{"formula": "RbVMoO6", "sg": "Cc, #9", "xc": "r2SCAN", "static dielectric constant κ": 23.2}
{"formula": "YGe2OBr3", "sg": "P-3m1, #164", "xc": "r2SCAN", "density [g/cm^3]": 4.39, "decomposition energy (negative if stable) [meV atom⁻¹]": 44, "cohesive energy per atom [eV per atom]": 4.27}
{"formula": "CaLaAlO4", "sg": "I4mm", "xc": "r2SCAN", "formation enthalpy [eV per atom]": -3.49}
{"formula": "KNaLuF5", "sg": "C222_1, #20", "xc": "r2SCAN+rVV10", "atomic volume [Å³/atom]": 14.5}
{"formula": "Mg3TiN3F", "sg": "R3m", "xc": "HSE06", "calculated minimum vertical gap between the valence and conduction bands [eV]": 2.80}
{"formula": "LiAl2H", "sg": "P4/nmm", "xc": "r2SCAN", "net spin moment [μB/atom]": 0.00}
{"formula": "LiMnAuTe2", "sg": "P3m1", "xc": "r2SCAN+rVV10", "density [g/cm^3]": 7.11, "decomposition energy (negative if stable) [meV atom⁻¹]": 74, "cohesive energy per atom [eV per atom]": 3.30}
{"formula": "Rb2Se3", "sg": "Cmc21", "xc": "r2SCAN", "formation enthalpy [eV per atom]": -0.96}
{"formula": "alpha-sodium disulfide", "experiment": "formation enthalpy = -94.9 kcal/mol (298 K)", "xc": "r2SCAN", "formation enthalpy [eV per atom]": -1.00}
{"formula": "gallium(III) selenide", "sg": "R-3m, #166", "xc": "r2SCAN+rVV10", "net spin moment [μB/atom]": 0.00}
{"formula": "HgIn3", "sg": "Pm-3m, #221", "xc": "PBEsol", "atomic volume [Å³/atom]": 24.7}
{"formula": "Bi2Te2S", "sg": "R3m, #160", "experiment": "Bi2Te2S (R-3m): band gap = 0.22 eV (polycrystal, from the Seebeck coefficient against temperature)", "xc": "HSE06", "calculated minimum vertical gap between the valence and conduction bands [eV]": 1.32}
{"formula": "FrLaO2", "sg": "P6_3/mmc, #194", "xc": "a fit to the RPA's screening (on r2SCAN's bands)", "screening wavenumber [Å⁻¹]": 1.34}
{"formula": "BaNi2P4", "sg": "Immm, #71", "xc": "r2SCAN", "formation enthalpy [eV per atom]": -0.76}
{"formula": "Th2SnN2S2", "sg": "R-3m, #166", "xc": "r2SCAN", "density [g/cm^3]": 7.63, "decomposition energy (negative if stable) [meV atom⁻¹]": 47, "cohesive energy per atom [eV per atom]": 6.09}
{"formula": "Ti(SeO3)2", "sg": "P-3, #147", "xc": "r2SCAN+D4", "net spin moment [μB/atom]": 0.00}
{"formula": "NaCl-type thorium monophosphide", "xc": "phonons alone in r2SCAN, at 300 K", "electron λ_mfp(300 K) [nm]": 8.6}
{"formula": "K2Na2Se3S3", "sg": "P1, #1", "xc": "r2SCAN+rVV10", "formation enthalpy [eV per atom]": -0.88}
{"formula": "Ca3BC2", "sg": "P42/mnm", "xc": "PBEsol", "net spin moment [μB/atom]": 0.00}
{"formula": "RbKO", "sg": "F-43m", "xc": "r2SCAN+rVV10", "calculated band gap [eV]": 1.96}
{"formula": "BaTl2Bi", "sg": "Fm-3m, #225", "xc": "PBEsol", "net spin moment [μB/atom]": 0.00}
{"formula": "weberite-type La3TaO7", "sg": "Cmcm", "xc": "r2SCAN, of the electrons alone, at long wavelengths", "optical refractive index": 2.116, "linear birefringence": 0.024}
{"formula": "Pd5Ga3", "sg": "Cmmm", "experiment": "Pd5Ga3 (Pbam): volume = 14.35 Å³/atom (diffraction)", "xc": "PBE", "atomic volume [Å³/atom]": 15.0}
{"formula": "LuCo(BO3)2", "sg": "R-3, #148", "xc": "r2SCAN", "high-frequency dielectric constant ε∞ (r2SCAN)": 4.46}